PBEsol gives ZnHfF6 [R-3] a static ε_r of 6.9.
PBEsol gives HgMg4Se4Te [Imm2] (remark: doubtful) a static ε_r of 9.7.
PBEsol predicts that scandium gallium aluminum nitride (ScGaAl2N4) [P-42m] has a static ε_r of 10.5.
r2SCAN gives Na3Sr3AsSb2 [P-62m] (P = 4.5 GPa) a static ε_r of 12.9.
r²SCAN+D4 predicts that Ca2SiO4 [Fddd] has a static ε_r of 8.3.
r2SCAN gives Sc4Se3STe2 [C2] (+2% (010) biaxial strain, out-of-plane dimension fixed) a static ε_r of 22.3.
PBEsol predicts that LiYRhSb [F-43m] (remark: doubtful) has a static ε_r of 28.9.
r2SCAN predicts that KAuSeS [Pmc21] has a static ε_r of 9.5.
PBEsol gives Ga3BP3Sb [Amm2] (remark: doubtful) a static ε_r of 13.5.
PBEsol gives ZnSiN2 [I-42d] (at 15 GPa) a static ε_r of 8.7.
r2SCAN predicts that MgAl2O4 spinel [Fd-3m] (+1.2% uniaxial strain along [111]) has a static ε_r of 8.1. As measured, unstrained MgAl2O4 (spinel, Fd-3m) has a static permittivity of 8.25 (0.03 K, coplanar waveguide resonator frequencies).
PBEsol predicts that Li2ZnCl4 [P-42m] has a static ε_r of 4.9.
PBEsol gives K2CdBr3Cl [Cm] a static ε_r of 8.2.
r2SCAN predicts that Be2Zn2SeTe3 [Cm] has a static ε_r of 9.4.
PBEsol predicts that KCaScF6 [P-6] has a static ε_r of 13.5.
PBEsol gives ZnSiO3 [R3c] a static ε_r of 24.3.
r2SCAN predicts that AgAl3As2Te2 [P-4m2] ((100) plane strained biaxially by +0.8%) (remark: doubtful) has a static ε_r of 10.0.
r2SCAN predicts that indium gallium aluminum phosphide (In2GaAlP4) [I-4] has a static ε_r of 11.6.
r2SCAN gives scandium zinc tin oxide (Sc2ZnSnO6) [R3] (+1% [0001] uniaxial strain) a static ε_r of 17.1.
r2SCAN predicts that Ti2N2O [I4/mmm] has a static ε_r of 28.7.
r²SCAN+D3(BJ)-ATM predicts that strontium calcium arsenide (SrCa2As2) [P-3m1] (+2.4% (0001) biaxial strain, out-of-plane dimension fixed) has a static ε_r of 13.9.
r2SCAN gives antifluorite Li2Te [Fm-3m] (-1% biaxial strain in the (001) plane) a static ε_r of 7.9.
r2SCAN gives strontium hafnium oxide (SrHfO3) [Cmcm] (+2% (001) biaxial strain, out-of-plane dimension fixed) a static ε_r of 49.0. Experimentally, unstrained SrHfO3 (Pnma) has a static permittivity of 31 (ceramic, at 1 MHz).
r2SCAN predicts that Sr2Sb2O7 [Imma] has a static ε_r of 13.4.
r2SCAN gives AgZn2AlS3O [Cm] a static ε_r of 9.0.
r2SCAN gives Pb2Sb2O7 [C2/m] a static ε_r of 14.3.
PBEsol gives KNa2SbO4 [I-42m] a static ε_r of 7.6.
PBEsol predicts that Cs2Na2ZrS3Se [P1] has a static ε_r of 6.4.
GAM gives potassium aluminum sulfide (KAlS2) [P-4m2] a static ε_r of 6.9.
PBEsol gives LiCa4B3N6 [Im-3m] (remark: doubtful: two programs disagree under PBEsol) a static ε_r of 14.1.
r2SCAN gives Mg3Te2S [Cc] a static ε_r of 7.2.
PBEsol gives Ba2BO3Cl [P-3m1] a static ε_r of 9.4.